crystal, symmetry, system, functional, remark, result, experiment
monoclinic Hf2TiSe6, "C2/m, No. 12", "Ti_Hf^{×} center, 27-atom cell", rev-vdW-DF2, -, density of states within about 0.4 eV of the Fermi level 0.274 states/eV per atom, -
CrMn2O6, -, sheet, DFT-LDA, -, calculated band gap 0.00 eV, -
zinc-blende AlN(110) slab, -, 9.3 Å film, DFT-LDA, -, surface energy 2.62 J/m², -
hexagonal Nb3CN2, "P-6m2, No. 187", "C_N^{×} center, 24-atom cell, from the pure elements", DFT (PBEsol), -, formation energy 2.32 eV, -
cubic Co(001) slab, "Fd-3m, No. 227", 7.6 Å film, DFT-LDA, -, work function 4.77 eV, Co (P63/mmc): work function = 4.97 eV (photoelectric)
monoclinic ordered W0.5Mo0.5Te2, "C2/m, No. 12", "free-standing 2D crystal, 2 layers", rev-vdW-DF2, -, calculated band gap 0.99 eV, -
tetragonal MgSn3O4, "I4mm, No. 107", -, r2SCAN+D3(BJ), -, formation energy -1.70 eV per atom, -
hexagonal ordered Hg0.5Zn0.5Se(10-10) slab, "P6_3mc, No. 186", 11.0 Å film, DFT (PBE), -, ionization energy 5.35 eV, -
CrSi2-type TaGe2, -, -, PET-OMAD-S (machine-learned potential), -, formation energy -0.32 eV per atom, -
trigonal In2GaSbAs2, "P3m1, No. 156", "Zn_Ga center, 1 in 4", PBE+D3(BJ), doubtful: it includes the strain energy of another functional's geometry, substitution energy 0.59 eV, -
trigonal Te(0001) slab, -, 11.9 Å film, PBEsol+D3, -, ionization energy 5.23 eV, Te (P3121): ionisation energy = 4.9 eV (photoemission threshold)
SnSSe, P63mc, "sheet, 4 layers", HSE06@PBE, doubtful, electron affinity 5.80 eV, -
monoclinic ordered Sn0.5Ge0.5Te(010) slab, "Cm, No. 8", 4.3 Å film, DFT-LDA, doubtful: it includes the strain energy of another functional's geometry, surface energy 0.41 J/m², -
α-PbO2-type GeO2, Pbcn, -, rigid-ion Morse (force field), -, volume 9.3 Å³ per atom, GeO2 (P42/mnm): volume = 9.20 Å³/atom (diffraction)
alpha-MoB2, -, "C_B center, 1 in 16", DFT (PBEsol), -, density of states within about 0.4 eV of the Fermi level 0.460 states/eV per atom, -
HfSTe, -, "neutral Hf vacancy in a sheet, under +2.4% of biaxial strain in its plane, 36-atom cell, from the pure elements", PET-MAD-S 1.6 (machine-learned potential), -, formation energy 5.39 eV, -
cubic ordered CdSe0.25S0.75, "P-43m, No. 215", -, DFT (PBEsol), -, density 5.059 g/cm³; mean distance to the nearest neighbour 2.544 Å; lattice constant a 5.897 Å; mean distance from S to its 4 nearest neighbours 2.534 Å; mean distance from Se to its 4 nearest neighbours 2.615 Å, -
rhombohedral ordered Si2.5Ge0.5N4, "R-3m, No. 166", -, DFT (PBE), -, static dielectric constant 13.7, -
tetragonal ordered Ba0.1Sr0.1Ca0.8, "P4/m, No. 83", -, DFT (PBEsol), -, bulk modulus 16 GPa, -
trigonal ordered Sn0.25Si0.5Ge0.25, "P3m1, No. 156", -, DFT (r2SCAN), doubtful, density of states within about 0.4 eV of the Fermi level 0.048 states/eV per atom, -
monoclinic Zr3NbW2N6, "Cm, No. 8", -, LAK, -, density of states within about 0.4 eV of the Fermi level 0.267 states/eV per atom, -
monoclinic YTh3P8, "Pm, No. 6", "Se_P center (site 7 of 8), 1 in 16", SevenNet-0 (machine-learned potential), -, substitution energy -1.33 eV, -
rhombohedral In2Al3P4As, "R3m, No. 160", "Mg_In center (next to 4 P), 1 in 8", DFT (PBEsol), -, substitution energy 0.22 eV, -
monoclinic CoNiGeSi(001) slab, "P2_1, No. 4", 13.8 Å film, DFT-LDA, doubtful: it includes the strain energy of another functional's geometry, surface energy 1.52 J/m², -